First-principles data

Crystal	Space group	Functional	Remark	Formation energy [eV/atom]	observed
β-Si3N4	-	PBE	doubtful: it includes the strain energy of another functional's geometry	-1.00	formation enthalpy -828 kJ/mol (powder, 298.15 K, fluorine combustion calorimetry)
Ti3Pb intermetallic	P63/mmc, No. 194	SevenNet-0 (machine-learned potential)	-	-0.12	-
Ga2NAs	Pmc21, No. 26	r2SCAN+D3(BJ)	doubtful: it includes the strain energy of another functional's geometry	-0.32	-
Sc2In2AlN5	Imm2	PET-MAD-S 1.6 (machine-learned potential)	-	-1.06	-
MgAlInS4	Imma	r2SCAN	doubtful: it includes the strain energy of another functional's geometry	-1.21	-
ordered K0.5Li0.5Ta0.5Nb0.5O3	R3, No. 146	PBEsol	-	-2.65	-
strontium zirconium gallium antimonide SrZrGaSb	Amm2, No. 38	PET-MAD-S 1.6 (machine-learned potential)	-	-0.54	-
chromium molybdenum silicide Cr2MoSi	Ama2, No. 40	LDA	doubtful: it includes the strain energy of another functional's geometry	-0.28	-
platinum palladium silicide PtPdSi2	Pmn21, No. 31	MACE-MPA-0 (machine-learned potential)	-	-0.63	-
Zn6Se2STe3	P31m	AM05	-	-0.41	-
ordered Sr0.5Ca0.5Ni2As2	C2/m, No. 12	PBEsol	-	-0.68	-
LiSbTe2	P-3m1, No. 164	r2SCAN+rVV10	doubtful: it includes the strain energy of another functional's geometry	-0.49	-
gallium scandium aluminum oxide GaScAl2O6	P21/c, No. 14	PBE	-	-2.64	-
zincblende CdTe	F-43m, No. 216	PET-OMat-S (machine-learned potential)	-	-0.46	formation enthalpy -22.1 kcal/mol (zincblende)
cesium rubidium tin iodide CsRbSnI6	F-43m, No. 216	PET-OMat-S (machine-learned potential)	-	-1.03	-
Li2RhGa intermetallic	F-43m, No. 216	PBEsol	-	-0.46	-